First-principles data

cadmium telluride by PBE+D3(BJ)+SOC => hole effective mass (harmonic mean over directions) 0.094 mₑ [experiment: hole mass = 0.63 m_e (zincblende, 300 K)]
argutite (germanium dioxide), 8 GPa by PBEsol => hole effective mass (harmonic mean over directions) 1.224 mₑ, Voigt–Reuss–Hill shear modulus 138.7 GPa, Young's modulus E in the Hill approximation 355.8 GPa, elastic stiffness constant C11 337.3 GPa, elastic stiffness constant C12 230.4 GPa [experiment: GeO2 (P42/mnm) at ambient pressure: C12 = 188.2 GPa (single crystal, ultrasonics); GeO2 (rutile structure, P42/mnm) at ambient pressure: C11 = 337.2 GPa (298 K); GeO2 (tetragonal, P42/mnm) at ambient pressure: shear modulus = 150 GPa, Young's modulus = 378 GPa (isotropic average)]
potassium sulfide (space group Fm-3m, No. 225) by PBEsol (remark: doubtful) => hole effective mass (harmonic mean over directions) 3.078 mₑ
ZnBeS2 (space group P3m1, No. 156), uniaxial strain ∥ [0001]: -1% by LDA => hole effective mass (harmonic mean over directions) 0.547 mₑ, total energy per atom referenced to zero strain 0.983 meV/atom, stress along the uniaxial loading direction (positive for tension) -1.838 GPa
ordered Sc0.5In0.5N (space group R-3m, No. 166) by PBE => hole effective mass (harmonic mean over directions) 0.411 mₑ
Sc2InN3 (space group I4/mmm), +0.75% biaxial strain in the (001) plane by LDA (remark: doubtful) => hole effective mass (harmonic mean over directions) 0.383 mₑ
wurtzite CdSe (space group P63mc), -1% biaxial strain in the (0001) plane by r²SCAN+rVV10 => hole effective mass (harmonic mean over directions) 0.261 mₑ [experiment: unstrained CdSe (P63mc): hole mass = 0.6 m_e]
diamond (carbon), +1.6% (001) biaxial strain by revPBE => hole effective mass (harmonic mean over directions) 0.333 mₑ [experiment: unstrained C (diamond, Fd-3m): hole mass = 0.75 m_e (300 K, density-of-states)]
SnNaAs (space group P63mc, No. 186) by PBEsol (remark: doubtful: the gap is so narrow that the bands may be inverted) => hole effective mass (harmonic mean over directions) 0.345 mₑ
InGa2P3 (space group P3m1, No. 156) by r2SCAN => hole effective mass (harmonic mean over directions) 0.229 mₑ
NaNGeO (space group R3m) by SCAN => hole effective mass (harmonic mean over directions) 1.334 mₑ
ceria (CeO2), -1.5% (001) biaxial strain by WC (remark: doubtful) => hole effective mass (harmonic mean over directions) 1.365 mₑ
rock-salt CaSe (space group Fm-3m), at 4 GPa by LDA => hole effective mass (harmonic mean over directions) 0.341 mₑ, Voigt–Reuss–Hill shear modulus 42.75 GPa, Young's modulus E in the Hill approximation 107.4 GPa, elastic stiffness constant C11 173.7 GPa, elastic stiffness constant C12 23.15 GPa
Cd2CaP2 (space group P-3m1, No. 164) by PBEsol => hole effective mass (harmonic mean over directions) 0.174 mₑ
InI (space group Cmcm), at 2 GPa by PBEsol => hole effective mass (harmonic mean over directions) 0.134 mₑ, Voigt–Reuss–Hill shear modulus 14.54 GPa, Young's modulus E in the Hill approximation 37.96 GPa, VRH Poisson's ratio 0.305, polycrystalline longitudinal elastic wave velocity vl 2.880 km s⁻¹
RbI (space group Pm-3m), on the lattice of CsI by r2SCAN => hole effective mass (harmonic mean over directions) 1.123 mₑ
GaAlP2 (space group P-4m2), -2% biaxial strain in the (001) plane by PBEsol => hole effective mass (harmonic mean over directions) 0.272 mₑ, Voigt–Reuss–Hill shear modulus 49.09 GPa, Young's modulus E in the Hill approximation 125.5 GPa, elastic stiffness constant C11 173.6 GPa, elastic stiffness constant C12 38.88 GPa
RhNaRb2F6 (space group Fm-3m, No. 225), lattice fixed to that of K2NaRhF6 by r2SCAN (remark: doubtful) => hole effective mass (harmonic mean over directions) 6.620 mₑ
cadmium metaphosphate (space group P-31m, No. 162) by r2SCAN => hole effective mass (harmonic mean over directions) 1.354 mₑ
ZnLiF3 (space group Pm-3m, No. 221) by PBEsol (remark: doubtful) => hole effective mass (harmonic mean over directions) 1.158 mₑ
aluminum nitride, +1% (0001) biaxial strain by RPBE+D3(BJ) => hole effective mass (harmonic mean over directions) 0.662 mₑ
matlockite-type SrFCl by PBEsol => hole effective mass (harmonic mean over directions) 1.430 mₑ
antifluorite lithium selenide (space group Fm-3m, No. 225) by r2SCAN => hole effective mass (harmonic mean over directions) 0.619 mₑ
zinc-blende ZnS (space group F-43m) by PBEsol => hole effective mass (harmonic mean over directions) 0.354 mₑ, Voigt–Reuss–Hill shear modulus 34.58 GPa, Young's modulus E in the Hill approximation 90.41 GPa, elastic stiffness constant C11 106.4 GPa, elastic stiffness constant C12 64.20 GPa [experiment: hole mass = 0.59 m_e (zincblende, 300 K), shear modulus = 31.2 GPa (β), Young's modulus = 87.6 GPa, C11 = 104.6 GPa (single crystal, 300 K), C12 = 64.6 GPa (cubic)]
boron nitride (space group Fmm2, No. 42), 4 GPa by LDA => hole effective mass (harmonic mean over directions) 0.871 mₑ
MgCaS2 (space group P4/mmm, No. 123) by PBEsol+D3(BJ) => hole effective mass (harmonic mean over directions) 0.426 mₑ, E_mix (ref. CaS and MgS, both Fm-3m) 59.40 meV/atom
ordered Mg0.5Zn0.5O (space group P4/mmm, No. 123), (001) plane strained biaxially by +2.4%, remaining dimensions unchanged by PW91 => hole effective mass (harmonic mean over directions) 0.784 mₑ, total energy per atom referenced to zero strain 11.24 meV/atom, mean in-plane stress σ∥ (positive = tensile) 7.451 GPa
TiSiO4 (space group I-4m2) by RPBE (remark: doubtful: the cell's symmetry or starting geometry may have kept it from a lower structure) => hole effective mass (harmonic mean over directions) 1.677 mₑ
MgZnTe2 (space group P-4m2), +0.5% biaxial strain in the (001) plane by WC => hole effective mass (harmonic mean over directions) 0.278 mₑ
perovskite KMgF3 (space group Pm-3m), at 9 GPa by PBE (remark: doubtful) => hole effective mass (harmonic mean over directions) 2.414 mₑ
AlInScN3 (space group P3m1, No. 156) by LDA (VWN) => hole effective mass (harmonic mean over directions) 0.706 mₑ
AlLa2Cu3O6 (space group C2/m, No. 12) by PBE+U => hole effective mass (harmonic mean over directions) 2.541 mₑ